DFT results

Compound  Space group  System  Method  Result  experiment
ordered AlP<sub>0.25</sub>As<sub>0.5</sub>Sb<sub>0.25</sub>  P-42m  Se replacing P (SeP), 1 in 4  r²SCAN  lattice constant a 5.757 Å; lattice constant c 5.782 Å; mean distance from the doped site to its 4 nearest neighbours 2.575 Å; change in volume per atom 0.682 %  -
Os1 P1 Zr1  P-62m  Ta replacing Zr (TaZr), 11.1% Ta  r²SCAN  lattice constant a 6.393 Å; lattice constant c 3.908 Å; mean distance from the doped site to its 15 nearest neighbours 2.962 Å; change in volume per atom -0.231 %  -
Co1 Li1 O4 P1  I-4  -  GGA-PBEsol  lattice constant a 4.750 Å; lattice constant c 7.321 Å  -
ordered Cd<sub>0.5</sub>Mg<sub>0.25</sub>Zn<sub>0.25</sub>Te  I-4  Al replacing Cd (AlCd) (site 2 of 2), 1 in 8  GGA-PBE  lattice constant a 6.522 Å; lattice constant c 12.80 Å; mean distance from the doped site to its 4 nearest neighbours 2.735 Å; change in volume per atom -0.228 %  -
La1 Nb2 O8 Y1  C2  -  GGA-PBE  lattice constant a 7.319 Å; lattice constant b 11.38 Å; lattice constant c 5.217 Å  -
ordered GaSe<sub>0.875</sub>S<sub>0.125</sub>  -  freestanding sheet  GGA-PBEsol  lattice constant a 7.462 Å; height between the outermost atoms 4.837 Å  -
ordered ZrS<sub>0.5</sub>SeTe<sub>0.5</sub>  P3m1  Bi replacing Te (BiTe) (site 2 of 2), 1 in 8  r2SCAN+D3(BJ)  lattice constant a 3.694 Å; lattice constant c 26.41 Å; mean distance from the doped site to its 3 nearest neighbours 3.222 Å; change in volume per atom -0.585 %  -
CuPt-ordered InGaSb2  R3m  Si substituting for In, 1 in 7  GGA-PBE  lattice constant a 4.519 Å; lattice constant c 22.31 Å; mean distance from the doped site to its 4 nearest neighbours 2.650 Å; change in volume per atom -1.261 %  -
shandite-type Ni<sub>3</sub>Sn<sub>2</sub>S<sub>2</sub>  -  -  GGA-PBEsol  lattice constant a 5.421 Å; lattice constant c 13.04 Å; density 7.172 g/cm³; mean distance to the nearest neighbour 2.315 Å; mean distance from Ni to its 2 nearest neighbours 2.164 Å  a = 5.468, c = 13.192 Å (shandite, rhombohedral, 293 K, hexagonal setting, powder XRD), density 6.97 g/cm³ (rhombohedral, calculated from X-ray cell)
B1 Co2  I4/mcm  C replacing B (CB), 1 in 8  GGA-PBE  lattice constant a 4.942 Å; lattice constant c 4.291 Å; mean distance from the doped site to its 10 nearest neighbours 2.131 Å; change in volume per atom -0.155 %  -
ordered Ta<sub>0.5</sub>Nb<sub>0.5</sub>P  Cm  Si replacing P (SiP) (site 7 of 8), 6.25% Si  GGA-PBE  lattice constant a 11.88 Å; lattice constant b 3.342 Å; lattice constant c 13.43 Å; mean distance from the doped site to its 6 nearest neighbours 2.577 Å; change in volume per atom 0.385 %  -
Ca2FeO3Cl  P4/nmm  -  PBE+D3(BJ)  lattice constant a 3.805 Å; lattice constant c 13.66 Å; density 3.686 g/cm³; mean distance to the nearest neighbour 2.180 Å; mean spacing of the layers 13.66 Å  a = 3.839, c = 13.673 Å
As1 Ga6 P3 Sb2  P1  -  r²SCAN  lattice constant a 5.699 Å; lattice constant b 6.998 Å; lattice constant c 8.100 Å  -
AlB2-type YB2  P6/mmm  -  r²SCAN  lattice constant a 3.300 Å; lattice constant c 3.863 Å  a = 3.304, c = 3.846 Å (AlB2 type)
edgarbaileyite (Hg<sub>6</sub>Si<sub>2</sub>O<sub>7</sub>)  -  Cd replacing Hg (CdHg) (site 2 of 2), 16.7% Cd  GGA-PBEsol  lattice constant a 11.96 Å; lattice constant b 7.175 Å; lattice constant c 6.241 Å; mean distance from the doped site to its nearest neighbour 2.134 Å; change in volume per atom -1.601 %  -
H4 K4 Ni1 Pt1  P4/mmm  -  GGA-PBEsol  lattice constant a 4.024 Å; lattice constant c 11.98 Å; density 3.546 g/cm³; mean distance to the nearest neighbour 2.075 Å; shortest distance between two atoms 1.564 Å  -